Calculated properties

1. BaTiAs2 (P63/mmc): DFT-HSE06 (remark: without LO-TO splitting) ω_max(Γ) 271 cm-1
2. SrCaSbI (R3m): DFT-PBEsol (remark: without LO-TO splitting) ω_max(Γ) 178 cm-1
3. LiPtGa (P63/mmc), constrained to the ZrPtGa lattice: DFT-HSE06 calculated bandgap 0.00 eV
4. Ti3TaIn2 (P4/mmm): DFT-r2SCAN near-Fermi-level density of states (DOS, window half-width ≈ 0.2 eV) 0.627 states/eV per atom, orientationally averaged unscreened plasma frequency 3.029 eV, intraband plasma energy for polarisation parallel to the basal plane 3.636 eV, bare c-axis plasma frequency ωp,c 1.043 eV, directionally averaged resistivity–mean free path product 22.14 10⁻¹⁶ Ω m², ρ0λ within the basal plane 15.45 10⁻¹⁶ Ω m²
5. Pb6S2Te3Se (Amm2): evGW0@r2SCAN calculated bandgap 0.74 eV
6. antiperovskite Sr3NSb (Pm-3m): DFT-PBEsol bulk elastic modulus 50 GPa
7. GaAl4N2P3 (I-4m2): SG4 (remark: without LO-TO splitting) ω_max(Γ) 573 cm-1
8. BCl3 (P63/m), at 3 GPa: PBEsol+D3(BJ) V/N 19.6 Å^3/atom [experimental value: BCl3 (P63/m) at ambient pressure: volume 26.21 Å³/atom (diffraction)]
9. Rb3InH6 (Fm-3m): DFT-PBEsol (remark: without LO-TO splitting) ω_max(Γ) 1452 cm-1
10. chromium gallium carbide (R3m): DFT-PBEsol formation enthalpy -0.20 eV atom⁻¹
11. RhCo5 (P4/mmm), constrained to the RhCu5 lattice: DFT-r2SCAN near-Fermi-level density of states (DOS, window half-width ≈ 0.2 eV) 0.783 states/eV per atom, DOS spin polarization near EF -59.47 %, maximum spin magnetic moment on a single atom 2.079 μ_B
12. RhAsTe (P213): DD-RSH-CAM+SOC calculated smallest direct gap 1.161 eV